Computed values

r²SCAN run on LuSe2 [C2/m] finished: volume per atom = 27.0 A^3/atom
r²SCAN run on ZrSc2C2 [P-3m1, trigonal] finished: volume per atom = 16.0 A^3/atom
HSE run on AgS2 [Pa-3, cubic] finished: volume per atom = 20.0 A^3/atom
r²SCAN run on SnHgTl2Te4 [I-42m, tetragonal] finished: volume per atom = 33.9 A^3/atom; vs experiment: volume = 31.54 Å³/atom (175 K, diffraction)
HSE run on Ag3Te2 [C2/m, monoclinic] finished: volume per atom = 26.4 A^3/atom
r²SCAN+rVV10 run on rocksalt strontium polonide finished: volume per atom = 39.5 A^3/atom; vs experiment: volume = 39.23 Å³/atom (diffraction)
r²SCAN run on CaCdZn2O4 [I-42m] finished: volume per atom = 14.1 A^3/atom
r²SCAN run on ZnZr2C [P6_3/mmc, hexagonal] finished: volume per atom = 17.1 A^3/atom
r²SCAN run on NaRbO [P4/nmm, tetragonal] finished: volume per atom = 18.0 A^3/atom
rev-vdW-DF2 run on AlIrSr2 [R3m, rhombohedral] finished: volume per atom = 32.1 A^3/atom
HSE run on Zn2SiS4 [I-42m, tetragonal] finished: volume per atom = 21.1 A^3/atom
r²SCAN run on ZnLaPO [P4/nmm, tetragonal] finished: volume per atom = 18.1 A^3/atom